Calculated properties

When ZnLa<sub>2</sub> (Cmcm) (keeping the MgLa<sub>2</sub> lattice) is calculated with optB86b-vdW, the calculated bandgap is 0.00 eV.
We ran GGA-PBEsol on W3VCN (Imm2) (+3% biaxial strain in the (010) plane, other dimensions held) and found that its calculated bandgap is 0.00 eV.
We ran HSE on cadmium selenide (CdSe) (Cmc2<sub>1</sub>) and found that its calculated bandgap is 1.56 eV. As measured, CdSe (phase not stated) has a band gap of 1.73 eV (bulk macrocrystals).
We ran rMS-RPBEl on Ti<sub>2</sub>Rh<sub>4</sub>Ni<sub>2</sub>B (I4/mmm) and found that its calculated bandgap is 0.00 eV.
When HfGe<sub>4</sub>SiN<sub>8</sub> (R3m) is calculated with GGA-PBEsol, the calculated bandgap is 1.44 eV.
When Lu3NbN4 (Cmmm) is calculated with WC, the calculated bandgap is 0.00 eV.
When K3RbF4 (Cmmm) is calculated with GGA-PBEsol, the calculated bandgap is 5.96 eV.
We ran HSE on MgAl<sub>2</sub>Se<sub>4</sub> (I-42m) (+3% (001) biaxial strain) and found that its calculated bandgap is 2.92 eV.
We ran TASK on In<sub>4</sub>AlGaN<sub>6</sub> (Pm) (+2% uniaxial strain parallel to [100]) and found that its calculated bandgap is 0.99 eV.
When MgHg<sub>4</sub>Se<sub>4</sub>Te (I-4m2) (+1.2% (001) biaxial strain) is calculated with HISS+SOC, the calculated bandgap is 0.41 eV.
We ran GGA-PBEsol on Ti<sub>2</sub>Co<sub>3</sub>Cu (R-3m) and found that its calculated bandgap is 0.00 eV.
We ran HISS on BeZn4STe4 (I-4) and found that its calculated bandgap is 3.13 eV.
When Ga<sub>4</sub>AlP<sub>4</sub>As (Imm2) (+1.6% (010) biaxial strain) is calculated with WC, the calculated bandgap is 1.24 eV.
When RbAuC<sub>2</sub> (P4/mmm) (-4.5% uniaxial deformation along [001], cell otherwise fixed) is calculated with WC, the calculated bandgap is 1.61 eV.
We ran HSE on rhombohedral lanthanum gallate (+3.6% (0001) biaxial strain) and found that its calculated bandgap is 4.70 eV. In experiments on unstrained LaGaO3 (Pnma), the band gap is 4.4 eV.
We ran HSE06+D3 on Hf<sub>3</sub>S<sub>4</sub>Se<sub>2</sub> (P31m) and found that its calculated bandgap is 1.62 eV.